Simulation summary

ScNbSe2Te2, Sn substituting for Sc in a sheet, 25% Sn; PBE; density of electronic states g(E) within roughly 0.4 eV on either side of the Fermi level: 0.391 states/eV per atom
SnSeTe (P3m1, #156), 2D form, layer count 4; PBEsol+D3(BJ); density of electronic states g(E) within roughly 0.2 eV on either side of the Fermi level: 0.400 states/eV per atom
VNbN2 (11-20) surface (P3m1, #156), 6.2 Å thick film; PBE; vacuum work function: 4.1 eV
BeCo (Pm-3m, #221), neutral antisite Co on the Be sublattice (Co_{Be}), 32-atom simulation cell, Co-rich chemical potentials; PET-OMat-S (machine-learned potential); defect formation enthalpy ΔH_f: 0.6 eV
Pd2GeSi (Pmn21), (100) surface, 7.0 Å film; revPBE; density of electronic states g(E) within roughly 0.2 eV on either side of the Fermi level: 0.345 states/eV per atom
AlGaH6 (Imma, #74), Sn on the Al site (Sn_{Al}), 1-in-4 replacement; r2SCAN+D3(BJ) (remark: doubtful: it includes the strain energy of another functional's geometry); energy of substitution: 2.6 eV
HfGeN2O (010) surface (Cc, #9), 6.2 Å thick film; PBE; computed smallest direct gap: 1.816 eV
orthorhombic palladium disulfide, 2D form, 1 layer thick; rVV10; electron affinity (EA): 4.4 eV
hexagonal gallium phosphide (10-10) surface, 13.3 Å thick film; HSE06@PBE; computed energy gap: 2.0 eV [experimental value: GaP (P63mc): band gap 2.19 eV (nanostructure, film, 10 K, photoluminescence excitation)]
Bi2Te3 (bismuth telluride) (R-3m, #166); GLLB-SC; electron effective mass: 0.11 m_0 [experimental value: electron mass 0.58 m_e (tetradymite, density-of-states)]
CsTlClI (110) surface (P4mm, #99), 17.1 Å thick film; HSE06@PBE; electron affinity (EA): 1.9 eV
rock-salt zirconium carbide; PBEsol; lattice parameter a: 4.669 angstrom; ρ_calc: 6.739 g/cm³; average nearest-neighbour interatomic distance: 2.334 angstrom; average distance from Zr to its 6 nearest neighbors: 2.334 angstrom [experimental value: a = 4.696 Å (polycrystal, 97.3% dense, XRD with Si internal standard), density 6.66 g/cm³ (face-centred cubic, theoretical density)]